Computed values

PbZnTe2 (#160)
functional: r2SCAN+D3(BJ)
ΔHf: -0.31 eV per atom

Hf2TaB6 (P6/mmm)
functional: PBEsol
lowest q = 0 optical phonon frequency ν_opt (minus sign if imaginary): 177.2 cm-1

C3H7PO2 (#2)
functional: vdW-DF2
remark: doubtful: it includes the strain energy of another functional's geometry
ΔHf: -0.37 eV per atom

Cd3Be5S4Se4 (#156), 12 GPa
functional: PBEsol
volume: 16.7 Å^3/atom

L12 YPd3
functional: PET-OMAD-S (machine-learned potential)
volume: 16.7 Å^3/atom
measured: volume = 16.89 Å³/atom (diffraction)

In3Al2As2Sb3 (#8), +2% biaxial strain in (001), no Poisson relaxation
functional: HSE06
computed lowest direct bandgap: 0.612 eV
E_strain: 9.632 meV/atom
average in-plane stress (σxx + σyy)/2 (tensile > 0): 2.341 GPa

HgZnSeTe (#5), P1 site ordering, fraction of unlike pairs = 67%
functional: Stillinger-Weber (force field)
volume: 28.0 Å^3/atom

MgSnSe2 (#129)
functional: PBEsol
reflectance at 589 nm: 50.71 %
refractive index n (λ = 589 nm): 3.879
refractive index n (λ = 193 nm): 1.810
Im(ñ) at 193 nm: 2.082